DFT results

Formula	Symmetry	Functional	Remark	Heat of formation [eV atom⁻¹]	lab value
tetragonal BaAgSn intermetallic	P4/nmm	WC	-	-0.53	-
rhombohedral NaNO3	R32	RPA@r2SCAN	doubtful: it includes the strain energy of another functional's geometry	-0.93	NaNO3 (R-3c): formation enthalpy = -470 kJ/mol (at 298 K, from a table of selected values)
orthorhombic W3Ti intermetallic	Ama2	optB88-vdW	doubtful: it includes the strain energy of another functional's geometry	0.03	-
rhombohedral VCu3Se3Te	R3m	GGA-PBEsol	-	-0.40	-
hexagonal scandium nickel phosphide (ScNi6P4)	P-6m2	HSE06	doubtful: it includes the strain energy of another functional's geometry	-0.75	-
monoclinic Hg6SSe2Te3	Pm	r²SCAN	-	-0.21	-
tetragonal sodium manganese selenide (NaMnSe2)	I-4m2	MACE-MPA-0 (machine-learned potential)	-	-0.63	-
LaMnCo2	R-3m	HSE06	doubtful: it relaxed to a cell whose proportions differ from the given one's by over 8%	-0.04	-
orthorhombic TiTaCN	Pmn2_1	optB88-vdW	doubtful: it includes the strain energy of another functional's geometry	-1.14	-
orthorhombic SnMgPAs	I2_12_12_1	GGA-PBEsol	-	-0.28	-
tetragonal thallium cadmium chloride (Tl3Cd2Cl7)	I4/mmm	PBEsol+SOC	doubtful: it includes the strain energy of another functional's geometry	-0.98	-
GeAl2O4	Ama2	WC	doubtful: it includes the strain energy of another functional's geometry	-2.43	-